Computed values

tetragonal ZnIn2O2F4 [P4_2/mnm, No. 136]; r²SCAN+rVV10; calculated E_gap: 1.88 eV
orthorhombic yttrium tantalum niobium oxide (YTaNb2O6) [Cmcm, No. 63]; HSE06; calculated E_gap: 1.98 eV
rhombohedral calcium yttrium nitride (Ca2Y3N4) [R-3m, No. 166]; r2SCAN; calculated E_gap: 0.00 eV
Cs3KHf2O6 [P63/mcm]; DD-r²SCANH with spin-orbit coupling; calculated E_gap: 5.49 eV
tetragonal potassium copper titanium sulfide (K2Cu2TiS4) [P4_2/mcm, No. 132]; r²SCAN+rVV10; calculated E_gap: 1.80 eV; vs experimental value: band gap = 2.04 eV (optical absorption)
orthorhombic Rb6NaYZr2As6 [Ibam, No. 72]; HSE06; calculated E_gap: 1.45 eV
cubic magnesium iron hydride (Mg2FeH6) [Fm-3m, No. 225]; HSE06; calculated E_gap: 4.26 eV
Li6Zn2In4Ga8Se12S5 [P-3m1]; HSE06; calculated E_gap: 1.46 eV
trigonal TlPb2BiAsF5 [P3m1, No. 156]; HSE06; calculated E_gap: 1.29 eV
rhombohedral Zr4Ni4Cu3In3Sn [R3m, No. 160]; HSE06; calculated E_gap: 0.00 eV
ZrAuGa [F-43m]; HSEsol; calculated E_gap: 0.94 eV
rhombohedral bismuth selenide (Bi4Se3) [R-3m, No. 166]; HSE06+D3; calculated E_gap: 0.00 eV
monoclinic lithium iodide (Li7I8) [C2/m, No. 12]; HSE06; calculated E_gap: 2.55 eV
orthorhombic copper cadmium aluminum telluride (CuCd3AlTe5) [C222_1, No. 20]; HSE06 with spin-orbit coupling; calculated E_gap: 1.48 eV
monoclinic terbium iron oxide (Tb4Fe2O9) [P2_1/c, No. 14]; r2SCAN (remark: 4f levels left out); calculated E_gap: 2.09 eV
Li2TaNbO4 [Pmma]; HSE06; calculated E_gap: 2.53 eV